First-principles data

[PBE+U] EuGe2P2 in No. 105: E_f = -0.47 eV per atom
[r²SCAN] ordered Sc0.625In0.375N in No. 25, +2.4% strain applied along the [010] axis: electron band mass = 0.37 mₑ
[PBEsol] Co2OS in No. 187, P = 5 GPa: average Fermi velocity = 1.941 10⁵ m/s
[LAK] ordered Al0.5Ga1.5O3 in No. 6: theoretical band gap = 3.30 eV; vs lab value: Al0.5Ga1.5O3 (alloy, monoclinic beta, C2/m): band gap = 5.15 eV (film, XPS energy loss onset)
[PBEsol] SnGeSi in P3m1: cell volume per atom = 25.5 Å³ per atom
[PET-OMat-S (machine-learned potential)] ZrTi2PtSi4 in No. 6: frequency of the lowest Γ-point optical mode (negative values denote imaginary frequencies) = 84.01 cm⁻¹
[r2SCAN+rVV10] ScB2N3 in No. 12, at the lattice parameters of AlB2N3 (remark: doubtful: the cells may differ in a second way, such as a distortion that only some of them made, so their differences needn't come from the stated change): electron band mass = 0.86 mₑ
[PET-OMat-S (machine-learned potential)] Zr3GeO8 in No. 121, (001) plane strained biaxially by +1.6%, remaining dimensions unchanged: strain-induced change in total energy = 9.130 meV/atom, mean biaxial stress (tension positive) = 7.912 GPa
[PW91] Se (elemental selenium) in No. 12, P = 4.5 GPa (remark: doubtful): density of states N(E) averaged over approximately EF ± 0.2 eV = 0.165 states/eV per atom
[rVV10] SnPbSSe in Pmc21: electron band mass = 0.20 mₑ
[PBE+D3(BJ)] Zn3S2Se in I-4m2: E_f = -0.82 eV per atom
[HSE06@PBE] NaBiZr2O6 in No. 146, -2% biaxial strain parallel to (10-10): theoretical lowest direct band-gap energy E_dir = 4.293 eV
[SCAN] GeTe (germanium(II) telluride), two-dimensional (2D) nanosheet, both in-plane lattice constants changed by +1.5%: IP = 4.30 eV
[PBE] In2GaAlO4 in P-3m1: E_f = -1.77 eV per atom
[PBEsol] TiCoSi in Pnma: cell volume per atom = 12.6 Å³ per atom
[PBEsol] Ti2N2FBr, two-dimensional (2D) nanosheet, both in-plane lattice constants changed by +1% (remark: doubtful): IP = 6.56 eV